At the DFT (r2SCAN) level, KNaNbCl2Br4 in Cm (1 + 1 superlattice) shows a mass density of 3.414 g/cm^3, an average nearest-neighbor distance of 2.617 Å, an a-axis lattice constant of 12.15 Å, a cell length b of 7.431 Å, a unit-cell parameter c of 7.256 Å and a conventional-cell β of 125.9 degrees. According to PET-MAD-S 1.6 (machine-learned potential), LaYAs2Te2 in P21/m (2 + 2 superlattice) has a B_0 of 55 GPa. At the DFT-PBEsol level, Eu2 Ge1 Si1 Zn2 in #187 (1 + 1 superlattice) shows a heat of formation of -0.6 eV per atom. At the MACE-MPA-0 (machine-learned potential) level, Co3Ru3Al5Ge in Cmmm (2 + 2 superlattice) shows a cell volume per atom of 13 Å3/atom. At the MACE-MPA-0 (machine-learned potential) level, ordered Hf0.5Ti0.5Ag in #25 (3 + 3 superlattice) shows a cell volume per atom of 18 Å3/atom. According to PET-OMAD-S (machine-learned potential), BaCaCuZn4Ge3 in Pmm2 (1 + 1 superlattice) has a maximum phonon frequency at Γ (simulation cell) of 229.9 cm-1. According to DFT (r2SCAN), TiWRu6Al4 in Pmma (2 + 2 superlattice) has a heat of formation of -0.7 eV per atom. According to DFT (r2SCAN), In1 Ru2 W1 in #225 has a mass density of 13.42 g/cm^3, an average nearest-neighbor distance of 2.720 Å, an a-axis lattice constant of 6.282 Å and a W–neighbour distance averaged over the 8 closest atoms of 2.720 Å. At the PET-MAD-S 1.6 (machine-learned potential) level, Ga2 Mg1 Ti2 Zn1 in #164 (2 + 2 superlattice) shows an arithmetic mean of the Voigt and Reuss shear moduli of 58.54 GPa, a modulus of elasticity (Hill average) of 145.1 GPa, a ν_VRH of 0.239, a polycrystalline longitudinal elastic wave velocity v_l of 5.529 km/s, an isotropic aggregate V_S of 3.237 km/s and a Debye temperature from elastic constants of 423.2 K. At the CAM-B3LYP level, M'-type YTaO4 shows a calculated E_gap of 8.9 eV. In the lab, YTaO4 (P2/c) shows an optical gap of 5.1 eV (at an unstated temperature, from absorption and luminescence, on a powder). At the DFT-PBEsol level, rutile SnO2 in P42/mnm shows an electron band mass of 0.18 m0. Experiment gives it an electron mass of 0.3 m_e (density-of-states). According to HSE12s, 1T-NbS2 in #164 has a calculated E_gap of 0.0 eV. In the lab, NbS2 (phase not stated) shows a band gap of 0 eV (a metal, no gap).